DFT results

At the vdW-DF-cx level, CaRhNi in Imma shows a volume of 16 Å³/atom.

According to r2SCAN meta-GGA, TaVCu6Zn4 in #139 (at 5 GPa) has a volume of 12 Å³/atom.

At the r2SCAN meta-GGA level, YNi4Sn in #65 shows a volume of 15 Å³/atom.

At the HSE03 level, CdZn3SeTe3 in #38 shows a volume of 29 Å³/atom.

At the DFT (PBEsol) level, LiNaMoO4 in #82 shows a volume of 16 Å³/atom.

According to r2SCAN+SOC, BaAg5 in #191 has a volume of 23 Å³/atom. In the lab, it shows a volume of 22.42 Å³/atom (diffraction).

At the r2SCAN meta-GGA level, Sc2GaN3 in #139 (-1% biaxial strain in the (001) plane) shows a volume of 11 Å³/atom.

According to DFT-LDA, 4H-GeC in P63mc has a volume of 12 Å³/atom.